Calculated properties

Formula	Symmetry	Case	measured	Theory	Remark	Result
ScAl4N5	I-4m2	-1.5% uniaxial strain along [100]	Al0.8Sc0.2N (alloy, P63mc): band gap = 5.0 eV (film, absorption edge from spectroscopic ellipsometry)	HSE	-	calculated minimum direct energy gap 3.760 eV
Ba3SrNb2O9	P-3m1, trigonal	-1.5% isotropic strain within the (10-10) plane	-	HSE	-	calculated bandgap energy 4.53 eV
Ag2CdSiTe4	I-42m, tetragonal	-	-	SevenNet-l3i5 (machine-learned potential)	-	Voigt–Reuss–Hill shear modulus 11.43 GPa; Young's modulus (Voigt–Reuss–Hill average) 30.95 GPa; second-order elastic constant C11 46.63 GPa; second-order elastic constant C12 30.62 GPa; second-order elastic constant C13 29.89 GPa; second-order elastic constant C33 43.51 GPa
V4CrMn	P4/mmm, tetragonal	-	-	PET-OMat-S (machine-learned potential)	without LO-TO splitting	highest phonon wavenumber at q = 0 (without LO–TO splitting) 329 cm^-1
ordered Cs0.5Na0.5LaO2	P-6m2, hexagonal	-	-	r²SCAN	-	mass density 5.484 g/cm³; average nearest-neighbor distance ⟨d_NN⟩ 2.569 Å; cell parameter a 3.707 Å; cell length c 12.66 Å; average distance from the Na site to its 6 nearest neighbors 2.709 Å
2H-tantalum(IV) sulfide	P63/mmc, hexagonal	+1.5% isotropic strain within the (0001) plane	unstrained TaS2 (2H, P63/mmc): highest zone-centre phonon = 400 cm⁻¹ (Raman spectroscopy)	rev-vdW-DF2	without LO-TO splitting	highest phonon wavenumber at q = 0 (without LO–TO splitting) 396 cm^-1
BaPt2Zn2	I4/mmm, tetragonal	-	-	HSE	-	second-order elastic constant C33 118.4 GPa; second-order elastic constant C44 36.62 GPa; Hill-averaged Poisson ratio 0.353; aggregate compressional wave velocity V_P 3.411 km/s; speed of sound (shear waves, polycrystal) 1.625 km/s; Debye temperature from elastic constants 196.6 K
TlMgInI2Br4	C2, monoclinic	-	-	LDA	-	electron band mass 0.66 m_e
HfTiMoAu	P4mm, tetragonal	-	-	GGA-PBEsol	doubtful	DOS within ~0.2 eV of E_F 0.759 states/eV per atom
ordered Ga1.5Al0.5NP	Cm, monoclinic	+0.75% [010] uniaxial strain	-	GGA-PBEsol	-	E_strain 0.495 meV/atom; uniaxial stress σ (positive in tension) 1.390 GPa
YAuC2	Amm2, orthorhombic	-	-	HISS	-	DOS within ~0.2 eV of E_F 0.162 states/eV per atom; Fermi-surface average of v_F 6.700 10⁵ m/s
Li2InBS4	I-4, tetragonal	-	-	GGA-PBEsol	-	Voigt–Reuss–Hill shear modulus 23.32 GPa; Young's modulus (Voigt–Reuss–Hill average) 60.79 GPa; second-order elastic constant C11 76.40 GPa; second-order elastic constant C12 30.03 GPa; second-order elastic constant C13 45.56 GPa
Ca3BPO3	P63/mmc	-	-	GGA-PBEsol	-	E_f -2.42 eV/atom
V4SeS7	R3m	-	-	rev-vdW-DF2	-	magnetic moment 0.22 μB per atom
ordered Mg0.25Cd0.75S0.5Te0.5	Cm, monoclinic	-	-	GGA-PBEsol	-	E_f -0.66 eV/atom
Ba2CaAl	P4mm, tetragonal	constrained to the Sr2CaAl lattice	-	GGA-PBEsol	-	basal-plane ρλ 15.77 10⁻¹⁶ Ω m²; ρ_0λ along c 37.09 10⁻¹⁶ Ω m²